Computed values

Within r2SCAN, MoNbV4 (space group F-43m) (remark: doubtful: the average over energy may be far from the value at the Fermi level itself, and can even change the other way) is found to have a density of states within about 0.2 eV of the Fermi energy of 0.495 states/eV per atom.

Pt<sub>6</sub>Ge<sub>2</sub>S (space group P-62m) was studied in MS-PBEl, where its density of states within about 0.2 eV of the Fermi energy equals 0.312 states/eV per atom.

TaNb6Au (space group Pm-3) was studied in r2SCAN (remark: doubtful: the average over energy may be far from the value at the Fermi level itself, and can even change the other way), where its density of states within about 0.2 eV of the Fermi energy equals 1.280 states/eV per atom.

Ba<sub>3</sub>SrN<sub>4</sub>Cl<sub>2</sub> (space group P1) was studied in rev-vdW-DF2, where its density of states within about 0.2 eV of the Fermi energy equals 0.477 states/eV per atom.

Within MS-B86bl, Mn<sub>4</sub>AlC (space group I422) is found to have a density of states within about 0.2 eV of the Fermi energy of 0.880 states/eV per atom.

Within HSE03, TiMo<sub>5</sub>CuAg (space group Pmm2) is found to have a density of states within about 0.2 eV of the Fermi energy of 0.905 states/eV per atom.

LaLuZrGa<sub>2</sub> (space group I-4m2) was studied in HSE06, where its density of states within about 0.2 eV of the Fermi energy equals 0.849 states/eV per atom, its polycrystalline shear modulus in the Voigt-Reuss-Hill approximation equals 38.36 GPa, its modulus of elasticity (Hill average) equals 96.88 GPa, its stiffness matrix element C11 equals 100.7 GPa, its stiffness matrix element C12 equals 49.29 GPa and its stiffness matrix element C13 equals 44.32 GPa.

Within HISS, Ta<sub>3</sub>Ir<sub>4</sub>Cu (space group Pmmm) is found to have a density of states within about 0.2 eV of the Fermi energy of 0.509 states/eV per atom, a polycrystalline shear modulus in the Voigt-Reuss-Hill approximation of 100.7 GPa, a modulus of elasticity (Hill average) of 271.9 GPa, a ν<sub>H</sub> of 0.350, a longitudinal wave speed c<sub>L</sub> in a polycrystal of 4.785 km s⁻¹ and a S-wave velocity of the polycrystalline material of 2.299 km s⁻¹.

Ba<sub>2</sub>PtAu (space group Amm2) (at 1.5 GPa) was studied in LDA, where its density of states within about 0.2 eV of the Fermi energy equals 0.538 states/eV per atom and its mean Fermi speed equals 5.255 10⁵ m/s.

CaYCuAg (space group F-43m) was studied in rev-vdW-DF2, where its density of states within about 0.2 eV of the Fermi energy equals 0.729 states/eV per atom and its mean Fermi speed equals 5.255 10⁵ m/s.

Within SCAN+rVV10, Sr<sub>2</sub>PtAu<sub>3</sub> (space group R-3m) is found to have a density of states within about 0.2 eV of the Fermi energy of 0.470 states/eV per atom.

Sc<sub>3</sub>Te<sub>2</sub>Se (space group P-3m1) (under uniaxial strain of -4.5% in the [0001] direction) was studied in vdW-DF3-opt2, where its density of states within about 0.2 eV of the Fermi energy equals 0.698 states/eV per atom, its strain energy per atom equals 8.181 meV atom⁻¹ and its σ (uniaxial, tension positive) equals -2.530 GPa.

Au<sub>2</sub>AgZn (space group Fm-3m) (at 16 GPa) was studied in PBEsol, where its density of states within about 0.2 eV of the Fermi energy equals 0.253 states/eV per atom and its mean Fermi speed equals 14.21 10⁵ m/s.

Within r2SCAN, Ni<sub>2</sub>In<sub>3</sub> (space group P-3m1) is found to have a density of states within about 0.2 eV of the Fermi energy of 0.332 states/eV per atom, an intraband plasma frequency ω<sub>p</sub> (isotropic average) of 5.162 eV, an intraband plasma frequency ω<sub>p</sub> (E ∥ ab) of 5.534 eV, a Drude plasma frequency for light polarized along c of 4.323 eV, a ⟨ρλ⟩ (orientational average) of 14.70 10⁻¹⁶ Ω m² and a basal-plane ρλ of 13.02 10⁻¹⁶ Ω m².

Within MS-B86bl, Pt (space group I4/mmm) is found to have a density of states within about 0.2 eV of the Fermi energy of 1.032 states/eV per atom and a mean Fermi speed of 7.083 10⁵ m/s.

Within PBEsol, V (space group Im-3m) (started as R-3m) is found to have a density of states within about 0.2 eV of the Fermi energy of 1.745 states/eV per atom, a mean Fermi speed of 4.064 10⁵ m/s, a polycrystalline shear modulus in the Voigt-Reuss-Hill approximation of 35.12 GPa, a modulus of elasticity (Hill average) of 99.48 GPa, a stiffness matrix element C11 of 294.9 GPa and a stiffness matrix element C12 of 149.3 GPa. In experiments on V (Im-3m), the shear modulus is 46.4 GPa, the Young's modulus is 127 GPa, the C11 is 227.9 GPa (single crystal, 293 K, ultrasonic) and the C12 is 119 GPa (single crystal, 300 K).

Within r²SCAN+rVV10, Pb<sub>4</sub>CoCuAg<sub>2</sub>N<sub>2</sub> (space group I4/mmm) is found to have a density of states within about 0.2 eV of the Fermi energy of 0.428 states/eV per atom.

Within r²SCAN+SOC, WMoRu3Ag3 (space group Amm2) (on the lattice of WMoRu3Ir3) is found to have a density of states within about 0.2 eV of the Fermi energy of 0.608 states/eV per atom.

Ag<sub>4</sub>IrCu (space group I422) was studied in BEEF-vdW, where its density of states within about 0.2 eV of the Fermi energy equals 0.485 states/eV per atom, its intraband plasma frequency ω<sub>p</sub> (isotropic average) equals 3.448 eV, its intraband plasma frequency ω<sub>p</sub> (E ∥ ab) equals 3.367 eV, its Drude plasma frequency for light polarized along c equals 3.604 eV, its ⟨ρλ⟩ (orientational average) equals 21.02 10⁻¹⁶ Ω m² and its basal-plane ρλ equals 21.59 10⁻¹⁶ Ω m².

Within SCAN, LaIr<sub>2</sub>Al<sub>2</sub>B (space group P4/mmm) is found to have a density of states within about 0.2 eV of the Fermi energy of 0.610 states/eV per atom.

TiNbMo<sub>3</sub> (space group R3m) was studied in HSE06, where its density of states within about 0.2 eV of the Fermi energy equals 0.521 states/eV per atom.

SnSiGe2 (space group R3m) (at 2 GPa) was studied in PBEsol+SOC, where its density of states within about 0.2 eV of the Fermi energy equals 0.056 states/eV per atom.

Within r2SCAN, CaLa<sub>2</sub>Mg (space group P4/mmm) is found to have a density of states within about 0.2 eV of the Fermi energy of 0.924 states/eV per atom, a mean Fermi speed of 2.660 10⁵ m/s, an intraband plasma frequency ω<sub>p</sub> (isotropic average) of 2.385 eV, an intraband plasma frequency ω<sub>p</sub> (E ∥ ab) of 2.423 eV, a Drude plasma frequency for light polarized along c of 2.309 eV and a ⟨ρλ⟩ (orientational average) of 29.96 10⁻¹⁶ Ω m².

Within LDA, AuCu<sub>2</sub>Zn (space group P4/mmm) is found to have a density of states within about 0.2 eV of the Fermi energy of 0.306 states/eV per atom and a mean Fermi speed of 9.897 10⁵ m/s.

Zr<sub>2</sub>Zn<sub>3</sub>In (space group Pmm2) was studied in LDA, where its density of states within about 0.2 eV of the Fermi energy equals 0.553 states/eV per atom.

Within r2SCAN, Sc<sub>3</sub>P<sub>2</sub>Se (space group Immm) is found to have a density of states within about 0.2 eV of the Fermi energy of 0.290 states/eV per atom.

hcp nickel (space group P6<sub>3</sub>/mmc) was studied in BEEF-vdW, where its density of states within about 0.2 eV of the Fermi energy equals 2.115 states/eV per atom, its spin polarisation near the Fermi level equals -84.51 % and its highest spin moment of any atom equals 0.624 μB. When Ni (Fm-3m) is measured, the ordered moment is 0.6 μB (for Ni, reduced to saturation at 0 K).

Within r²SCAN+SOC, SnGe<sub>3</sub> (space group R-3m) (under uniaxial strain of +1% in the [11-20] direction) is found to have a density of states within about 0.2 eV of the Fermi energy of 0.031 states/eV per atom.

InGa<sub>2</sub> (space group I4/mmm) (at the lattice parameters of InSn<sub>2</sub>) was studied in optB86b-vdW (remark: doubtful), where its density of states within about 0.2 eV of the Fermi energy equals 0.575 states/eV per atom and its mean Fermi speed equals 8.239 10⁵ m/s.

HgInPTe (space group R3m) (+1.5% biaxial strain in the (10-10) plane) was studied in r2SCAN, where its density of states within about 0.2 eV of the Fermi energy equals 0.031 states/eV per atom, its strain energy per atom equals 3.886 meV atom⁻¹ and its average in-plane stress (tensile positive) equals 1.356 GPa.

Within r2SCAN, Ti3Cu (space group Pm-3n) (on the lattice of Ti3Pd) (remark: doubtful: the average over energy may be far from the value at the Fermi level itself, and can even change the other way) is found to have a density of states within about 0.2 eV of the Fermi energy of 1.172 states/eV per atom.

Within r2SCAN, LiTeF<sub>6</sub> (space group Fm-3m) is found to have a density of states within about 0.2 eV of the Fermi energy of 0.437 states/eV per atom.